Benchmark for C7H7MgNO6 (C2/c)

Volume. Calculations give 9.12 Å³/atom with r²SCAN+rVV10. Experiment gives 9.51 Å³/atom (100 K, diffraction).